Computed values

- rhombohedral GaGeSi6 in R3: DFT-r2SCAN volume per atom 18.9 Å3/atom
- trigonal CaMg2P2O8 in P-3: mBEEF volume per atom 13.5 Å3/atom
- monoclinic Hf2ZrTi3N6 in C2/m, +0.8% uniaxial strain along [100]: DFT-HSE06 volume per atom 10.6 Å3/atom
- tetragonal Ti4CoPd in P4/mmm: DFT-PBEsol volume per atom 14.7 Å3/atom
- tetragonal BaZnGa2Al in I-4m2, +2% uniaxial strain along [001]: DFT-HSE06 volume per atom 22.6 Å3/atom
- InGaSe2 in R3m: PET-OMAD-S (machine-learned potential) volume per atom 22.6 Å3/atom
- NbTe4 in P4/mcc: optPBE-vdW volume per atom 30.7 Å3/atom [experimental value: volume 28.88 Å³/atom (diffraction)]
- tetragonal ZrCoNiSi2 in I-4m2, -1% uniaxial strain along [001]: DFT-PBEsol volume per atom 13.3 Å3/atom
- orthorhombic Rb3Na2I5 in Immm: DFT-PBEsol volume per atom 40.1 Å3/atom
- orthorhombic Ca3S2Se in Immm: DFT-r2SCAN volume per atom 24.2 Å3/atom
- KAs3 in I4/mcm: DFT-PBEsol volume per atom 31.1 Å3/atom
- orthorhombic Ag2GeTe2S in Cmc2_1, at 2 GPa: DFT-PBEsol volume per atom 26.0 Å3/atom
- rhombohedral LiIrS2 in R-3m: DFT-PBEsol volume per atom 15.7 Å3/atom
- Ba3Sc2ZrO9 in P-3m1, +4.5% biaxial strain in the (11-20) plane: MACE-MPA-0 (machine-learned potential) volume per atom 15.8 Å3/atom
- rhombohedral Pb5Se4Te in R3m: DFT-r2SCAN volume per atom 39.6 Å3/atom
- orthorhombic KCN in Pnma: DFT-PBEsol volume per atom 38.4 Å3/atom
- hexagonal WTe2 in P-6m2: rVV10 volume per atom 27.4 Å3/atom
- trigonal Ti3C2 in P-3m1: TM volume per atom 11.9 Å3/atom
- trigonal TeS2 in P-3m1, -1.5% biaxial strain in the (0001) plane: r2SCAN+D3(BJ) volume per atom 23.9 Å3/atom
- monoclinic AgHg2AlSe3S in Cm: PET-OMat-S+D3(BJ) (machine-learned potential) volume per atom 25.8 Å3/atom
- tetragonal HfZrPb in P4/nmm: MACE-MPA-0 (machine-learned potential) volume per atom 23.9 Å3/atom
- Cu2Al2SeSTe2 in C2: vdW-DF2 volume per atom 26.2 Å3/atom
- tetragonal CaPdGa2Ge in I4mm: PET-OMat-S (machine-learned potential) volume per atom 19.8 Å3/atom
- monoclinic LaS2 in C2/m: DFT-PBEsol volume per atom 24.9 Å3/atom [experimental value: LaS2 (Pnma): volume 22.93 Å³/atom (diffraction)]
- orthorhombic KRb3Cl4F4 in Amm2: DFT-HSE06 volume per atom 25.1 Å3/atom
- orthorhombic La2PtAg3 in Pmm2: BEEF-vdW volume per atom 25.2 Å3/atom
- orthorhombic CdZn7Se2Te6 in Pmm2: Stillinger-Weber (force field) volume per atom 27.6 Å3/atom
- monoclinic Ba2CN2BrI in Cm, at 3 GPa: DFT-r2SCAN volume per atom 26.3 Å3/atom
- trigonal TiMo5Al2C4 in P3m1: DFT-r2SCAN volume per atom 12.4 Å3/atom
- monoclinic Be2ZnCdSe4 in Pm: optPBE-vdW volume per atom 21.8 Å3/atom
- orthorhombic CsHO in Cmc2_1, -1.5% biaxial strain in the (001) plane: MACE-MPA-0 (machine-learned potential) volume per atom 20.0 Å3/atom
- rhombohedral K3SbTe3 in R3m: DFT-r2SCAN volume per atom 40.1 Å3/atom [experimental value: K3SbTe3 (P213): volume 40.09 Å³/atom (diffraction)]